Calculated properties

* cadmium dolomite (MgCdC₂O₆), +3.6% shear, axes [1-100] and [0001]: PBE lowest zone-centre optic mode frequency (negative when imaginary) 125.0 cm⁻¹, ⟨ε∞⟩ 3.066, zero-frequency electronic refractive index (directional average) 1.751
* Ta₂MoRu₃Si₃ (space group Amm2): LDA density of electronic states g(E) within roughly 0.2 eV on either side of the Fermi level 0.685 states/eV per atom
* 4H-SiC: MS2 mean atomic volume 10.3 Å³ per atom [experimental value: SiC (R3m): volume = 10.35 Å³/atom (diffraction)]
* KCrS₂ (space group R-3m): PBEsol+U magnetic moment per atom 0.75 μB/atom
* CaCO3 (space group Pnma): SevenNet-0+D3(BJ) (machine-learned potential) mean atomic volume 12.6 Å³ per atom [experimental value: volume = 11.35 Å³/atom (diffraction)]
* Y₃AlO₆ (space group Cm), (001) biaxial strain, ε = -2.4%: HSE06@PBE calculated bandgap 5.69 eV
* Pb₂HfTiO₆ (space group R3m): LDA harmonic mean of the directional hole effective masses 0.618 m_e
* Mo3RuNi2Si3 (space group P3m1): PET-OMat-S (machine-learned potential) formation energy per atom -0.03 eV atom⁻¹
* Co₂PtNi (space group Cmmm): EAM (force field) mean atomic volume 11.8 Å³ per atom
* HfZr₂N₃ (space group P-3m1), (0001) biaxial strain, ε = +2%: PBE out-of-plane strain ε⊥ for the (0001) orientation -1.684 %
* ScLiSn (space group F-43m): PBE lowest zone-centre optic mode frequency (negative when imaginary) 161.6 cm⁻¹
* CrPS₄, ultrathin sheet: HSE03 electron affinity (EA) 4.52 eV
* Si₂CO₆ (space group C2), (001) biaxial strain, ε = -1.5%: PBE0@PBE calculated minimum direct energy gap 9.530 eV
* rutile SnO₂, (001) biaxial strain, ε = +3%: PBE lowest zone-centre optic mode frequency (negative when imaginary) 131.0 cm⁻¹
* LiLa₄CuO₈ (space group Cmmm), uniaxially strained by +1.6% along [100]: LDA ΔE vs. the undeformed cell 1.667 meV per atom, tension-positive uniaxial stress 2.841 GPa
* TaVSe5 (space group Pm): GLLB-SC calculated bandgap 0.57 eV
* CrFeCl₄ (space group Cm), (001) biaxial strain, ε = +1.2%: rev-vdW-DF2 density of electronic states g(E) within roughly 0.2 eV on either side of the Fermi level 0.639 states/eV per atom, electron spin polarization in an energy window around EF -50.79 %, largest on-site spin moment 3.601 μ_B, ΔE vs. the undeformed cell 1.359 meV per atom, mean in-plane normal stress in the tension-positive convention 0.938 GPa
* Fe₂Mo (space group P6₃/mmc), uniaxially strained by +1% along [11-20]: PBE (remark: doubtful) magnetic moment per atom 0.37 μB/atom
* CuNi₂I₆, ultrathin sheet: PBE calculated bandgap 0.00 eV
* Ge₅Si (space group Imm2), (001) biaxial strain, ε = -0.75%: PET-OMAD-S (machine-learned potential) mean atomic volume 22.0 Å³ per atom
* stannite Cu₂CdSnSe₄ (space group I-42m), uniaxially strained by +2% along [110]: PET-MAD-S 1.6+D3(BJ) (machine-learned potential) mean atomic volume 24.3 Å³ per atom [experimental value: unstrained Cu2CdSnSe4 (I-42m): volume = 24.26 Å³/atom (diffraction)]
* KSn₃P₃ (space group Pnma): PBE formation energy per atom -0.21 eV atom⁻¹
* Li₂SnF₆ (space group P-31m), [11-20] axis strained by +1%, remaining dimensions unchanged: SevenNet-0 (machine-learned potential) ΔE vs. the undeformed cell 0.325 meV per atom, tension-positive uniaxial stress 0.904 GPa
* NbMn (space group R-3m): PBE mean atomic volume 14.9 Å³ per atom